ZnWO4 (zinc tungstate) (C2/c) by rVV10 -> length of lattice vector a 6.541 angstrom, lattice parameter b 12.69 angstrom, unit-cell edge length c 4.827 angstrom, density 6.994 g/cc, mean nearest-neighbour distance 1.867 angstrom, lattice parameter β (conventional cell) 132.1 degrees; vs observed: ZnWO4 (sanmartinite, P2/c): density = 7.872 g/cm³ (X-ray density)
hcp yttrium by PBEsol -> length of lattice vector a 3.596 angstrom, unit-cell edge length c 5.594 angstrom, density 4.714 g/cc, mean nearest-neighbour distance 3.483 angstrom, shortest nearest-neighbor distance 3.483 angstrom; vs observed: a = 3.66 Å (hcp, 298 K), density = 4.47 g/cm³ (hcp, 293 K)
ε-triiron nitride by PBEsol -> length of lattice vector a 4.579 angstrom, unit-cell edge length c 4.264 angstrom; vs observed: a = 4.698, c = 4.379 Å
Cd3O4Zn (P-43m), In incorporated on the Zn sublattice, 1 in 4 by r2SCAN -> length of lattice vector a 4.988 angstrom, mean distance between the dopant and its 4 nearest neighbours 2.084 angstrom, volume change per atom 2.093 %